Simulation summary

Task: estimate the optB88-vdW result for a sheet of NbWS4 (Pm, monoclinic) (4 layers).
Answer: DOS near EF (about ±0.2 eV) 0.488 states/eV per atom

Task: estimate the PBE+D3(BJ) result for the In_Sn defect (site 2 of 2) in ZrSn2SSe5 (P3m1, trigonal) (1 in 8) (remark: doubtful).
Answer: total spin moment per cell 0.209 Bohr magnetons and highest spin moment of any atom 0.022 Bohr magnetons

Q: What does mBJ give for HfSnSiGeO8 (I-4m2, tetragonal)?
A: The theoretical maximum gap around the Fermi energy is 3.851 eV and the theoretical HOMO-LUMO energy gap ΔEHL is 3.851 eV.

Task: estimate the PBE+rVV10L result for an ordered W0.5Mo0.5N(100) slab (Pnnm, orthorhombic) (9.8 Å film).
Answer: theoretical band gap 0.00 eV

Q: What does GGA-PBEsol give for Ti3TaSi4 (Pmmm, orthorhombic)?
A: The DOS near EF (about ±0.4 eV) is 0.583 states/eV per atom.

Q: What does GGA-PBE give for calcium diazenide (I4/mmm, tetragonal)?
A: The volume is 13.0 Å³ per atom.

Q: What does r²SCAN give for a (11-20) film of Al4C2Si (about 7 Å thick (on the ordered crystal's own axes))?
A: The ionization potential (IP) is 4.22 eV.

Task: estimate the AM05 result for Ru3HgC (R-3m, rhombohedral).
Answer: highest spin moment of any atom 0.000 Bohr magnetons

Task: estimate the PBE+D3(BJ) result for the Ga_Sn defect in ordered Sn0.5Ge0.5Se2 (P-3m1, trigonal) (1 in 4).
Answer: lattice parameter along the a axis 3.733 Å, c 11.29 Å, average distance from the impurity site to the 6 nearest atoms 2.612 Å and relative change in mean atomic volume -3.749 %

Task: estimate the GGA-PBEsol result for ordered Zr0.75Hf0.25O2 (Amm2, orthorhombic).
Answer: lattice parameter along the a axis 3.580 Å, unit-cell parameter b 7.158 Å and c 10.34 Å

Q: What does r²SCAN give for an ordered In0.5Ga0.5Sb(11-20) slab (P3m1, trigonal) (9.1 Å film)?
A: The E_vac − E_CBM is 3.84 eV.

Q: What does WC give for the Pt_Ru defect in RuAu4 (R-3m, rhombohedral) (under +1.5% of biaxial strain in the (0001) plane ({111} on the underlying cubic axes), 25% Pt)?
A: The DOS near EF (about ±0.4 eV) is 0.699 states/eV per atom, the spin polarization near the Fermi level is -6.57 %, the total spin moment per cell is 2.41 Bohr magnetons and the highest spin moment of any atom is 0.712 Bohr magnetons.

Task: estimate the HSE06@PBE result for a lanthanum oxyselenide(11-20) slab (P-3m1, trigonal) (6.1 Å film).
Answer: ionization potential (IP) 4.55 eV

Task: estimate the GGA-PBE result for As substituting for C in Li2Fe2CS (P4mm) (1 in 4) (remark: doubtful: it includes the strain energy of another functional's geometry).
Answer: ΔE_sub -1.37 eV

Task: estimate the GGA-PBEsol result for Hf5SnC6 (P-62m, hexagonal) (remark: doubtful: the cell and its end members may not have kept one structure).
Answer: energy relative to the composition-weighted average of SnC and HfC in their P63mc forms 109.7 meV per atom

Task: estimate the r²SCAN result for the (10-10) surface of NiAs-type MgTe (P63/mmc) (10.9 Å film).
Answer: ionization potential (IP) 5.94 eV

Q: What does MACE-MPA-0 (machine-learned potential) give for the O_N defect (site 5 of 5) in YSc3InN5 (R3m, rhombohedral) (1 in 20)?
A: The ΔE_sub is -3.05 eV.

Q: What does GGA-PBE give for the S_Se defect in pyrite-type osmium diselenide (1 in 16) (remark: doubtful)?
A: The DOS near EF (about ±0.4 eV) is 0.082 states/eV per atom.

Task: estimate the GGA-PBE result for YNbO4 (P21).
Answer: theoretical maximum gap around the Fermi energy 2.859 eV and theoretical HOMO-LUMO energy gap ΔEHL 2.859 eV
Experimentally, YNbO4 (C2/c) has a band gap of 4.1 eV (powder, absorption edge and luminescence excitation).

Q: What does r²SCAN give for a lithium orthoantimonate(100) slab (I4/mmm, tetragonal) (10.4 Å film)?
A: The ionization potential (IP) is 6.02 eV.

Q: What does GGA-PBEsol give for the (010) surface of CoNiGeSi (Pmn21) (5.3 Å film)?
A: The avg. NN distance rNN is 2.316 Å, the slab thickness d between the centres of the outermost atoms is 4.555 Å and the shortest interatomic contact is 2.285 Å.

Q: What does GGA-PBE give for an ordered FeSe0.5Te0.5(11-20) slab (P-6m2, hexagonal) (3.9 Å film)?
A: The net magnetic moment μ is 0.76 Bohr magnetons per atom.

Q: What does GGA-PBE give for YScN2 (C2/m, monoclinic)?
A: The ΔHf is -1.77 eV atom⁻¹.

Q: What does GGA-PBE give for the F_i^0 defect in ST12 germanium (24-atom cell, from the pure elements)?
A: The formation energy is -1.99 eV.

Task: estimate the PET-OMAD-S (machine-learned potential) result for the Ta_Ti defect (3-fold site) in Ti3W3Al2C4 (P-3m1, trigonal) (1 in 12).
Answer: ΔE_sub 0.76 eV

Task: estimate the MS2 result for the Va_C^0 defect (site 1 of 5) in ordered Ge0.2Si0.8C (P3m1, trigonal) (40-atom cell, from the pure elements) (remark: doubtful: it includes the strain energy of another functional's geometry).
Answer: formation energy 4.72 eV

Task: estimate the LDA result for HfZrNb2N4 (Pmm2) (remark: doubtful: it includes the strain energy of another functional's geometry).
Answer: energy relative to the composition-weighted average of ZrNbN2 and HfNbN2 in their P3m1 forms 0.289 meV per atom

Task: estimate the GGA-PBE result for a sheet of SnGeSSe (remark: doubtful).
Answer: ionization potential (IP) 4.77 eV

Task: estimate the HSE06@PBE result for defect stannite ZnIn2Se4 (I-42m).
Answer: theoretical smallest direct gap 1.583 eV
Experimentally, ZnIn2Se4 (I-42m) has a band gap of 2.0 eV (film, 295 K, optical absorption).

Q: What does GGA-PBEsol give for a HfSiC2(11-20) slab (R3m, rhombohedral) (8.2 Å film)?
A: The theoretical smallest direct gap is 0.837 eV.

Q: What does AM05 give for PtNiAl3 (Cm) (under -0.5% of biaxial strain in the (11-20) plane)?
A: The DOS near EF (about ±0.4 eV) is 0.239 states/eV per atom.

Q: What does GGA-PBE give for a SiGe5(100) slab (I-4m2, tetragonal) (6.0 Å film, hydrogen-capped)?
A: The E_vac − E_CBM is 3.16 eV.